First-principles data

1. anti-ThCr2Si2-type La2BiO2: r²SCAN+rVV10 density of states within about 0.4 eV of the Fermi level 0.165 states/eV per atom
2. Ta5Ru (C2/m), (110) surface, 9.2 Å film: r²SCAN+rVV10 calculated band gap 0.00 eV
3. IrGaGe2 (Cmcm), (110) slab, thickness t = 10.7 Å: r²SCAN+SOC density of states within about 0.2 eV of the Fermi level 0.256 states/eV per atom
4. AlIn5Ga2Te2Se6 (Pm): rev-vdW-DF2 formation energy -0.45 eV per atom
5. CrPt12Pd3 (P4/mmm): SevenNet-0 (machine-learned potential) formation energy -0.11 eV per atom
6. InAlP2 (I-42d): HSE06 calculated smallest direct gap 2.365 eV; vs observed: Al0.5In0.5P (alloy, F-43m): smallest direct gap 2.69 eV (film, 5 K)
7. Pd5HgSe (P4/mmm), I substituting for Se, 1 in 4: r2SCAN density of states within about 0.4 eV of the Fermi level 0.376 states/eV per atom
8. LaRhAl11 (P-1): r2SCAN lattice constant a 5.153 Å, lattice constant b 6.848 Å, lattice constant c 7.241 Å
9. CsHSe, (100) film, about 10 Å thick (on the ordered crystal's own axes), with Tl for the outermost Cs: PBEsol electron affinity 2.69 eV
10. TiIrCo4 (F-43m), Fe substituting for Co, 1 in 16: PBEsol+DMFT largest lasting moment of a d shell in the paramagnet 1.838 μB, largest instantaneous moment of a d shell 2.364 μB
11. SnGe3 (I-42d): r2SCAN calculated band gap 0.00 eV
12. MnIr2Ni6 (P-1), (001) slab, thickness t = 10.8 Å: HSE06 (remark: not the ground state) density of states within about 0.2 eV of the Fermi level 0.315 states/eV per atom, spin polarisation near the Fermi level -1.85 %, largest spin moment on one atom 3.868 μB
13. Cs2Ga3 (I4/mmm), (101) slab, thickness t = 11.6 Å: r²SCAN+SOC (remark: doubtful: it includes the strain energy of another functional's geometry) surface energy 0.15 J/m²
14. Ba4SrCaO6 (C2/m): rigid-ion Morse (force field) elastic Debye temperature 306.2 K
15. Ti8In (I4/mmm): PET-MAD-S 1.6 (machine-learned potential) shear modulus (Hill average) 46.71 GPa, Young's modulus (Hill average) 121.3 GPa, elastic constant C11 176.8 GPa, elastic constant C12 37.05 GPa, elastic constant C13 86.87 GPa, elastic constant C33 127.5 GPa
16. BaFeAl3 (Pm-3m), neutral antisite aluminum on the iron sublattice (AlFe), 35-site supercell, all Δμ = 0 relative to the elemental phases: HSE06 (remark: doubtful: it includes the strain energy of another functional's geometry) formation energy 1.17 eV
17. Ti2TaMoSi4 (Pmm2): PBEsol density of states within about 0.4 eV of the Fermi level 0.529 states/eV per atom
18. HfTi2VN4 (P4mm): PBEsol density of states within about 0.4 eV of the Fermi level 0.535 states/eV per atom
19. PdSn4 (P4/nbm): rev-vdW-DF2 calculated band gap 0.00 eV
20. SrLa2SnO6 (P21/c), (001) surface, 9.0 Å film: N12-SX calculated band gap 3.49 eV
21. In5Al2Sb7 (Imm2), tin-for-antimony substitution (SnSb) (site 3 of 4), 1 in every 14 substituted: r2SCAN substitution energy 0.95 eV
22. Fe2Ni5 (R-3m), (11-20) slab, thickness t = 4.9 Å: EAM (force field) surface energy 1.96 J/m²
23. In5Ga2P7 (R3m), tin-for-gallium substitution (SnGa) (site 1 of 2), 1 in every 6 substituted: PBEsol (remark: doubtful: it relaxed to a cell whose proportions differ from the given one's by over 8%) calculated widest gap near the Fermi level 0.246 eV, calculated gap between filled and empty levels 0.000 eV
24. BeCdZn2S4 (Cm), nitrogen-for-sulfur substitution (NS) (site 2 of 8), 12.5% N doping: LDA calculated widest gap near the Fermi level 1.543 eV, calculated gap between filled and empty levels 0.000 eV
25. Ga8P6AsSb (Amm2), neutral Ga vacancy (next to 1 As, 2 P and 1 Sb), 32-atom cell: r²SCAN+rVV10 calculated widest gap near the Fermi level 0.472 eV, calculated gap between filled and empty levels 0.000 eV
26. Y8P4Se3 (C2/m), neutral yttrium vacancy defect (VY) (next to 3 P and 2 Se), 30-site supercell, all Δμ = 0 relative to the elemental phases: r2SCAN formation energy 3.07 eV
27. HfIn2 (Cmmm): PBEsol volume 21.2 Å³ per atom
28. Ti2MoCu (Fm-3m), (110) slab, thickness t = 6.5 Å: HSEsol calculated band gap 0.00 eV
29. CuC2N3 (Cmcm), arsenic-for-copper substitution (AsCu), 1 in every 6 substituted: SCAN+rVV10 net spin moment of the cell 2 μB, largest spin moment on one atom 0.652 μB
30. RaCd2P2 (I4/mmm), (100) surface, 8.5 Å film: r2SCAN ionization energy 3.68 eV
31. Ga4Al2AsSb5 (P3m1), tin-for-antimony substitution (SnSb) (site 3 of 5), 1 in every 20 substituted: SCAN+rVV10 (remark: doubtful: it includes the strain energy of another functional's geometry) substitution energy 0.94 eV
32. Ir2Co (C2/m), (001) slab, thickness t = 12.0 Å: HSE06 (remark: doubtful: the cells may be in different spin or electronic states, so their differences needn't come from the stated change) magnetic moment 0.80 μB per atom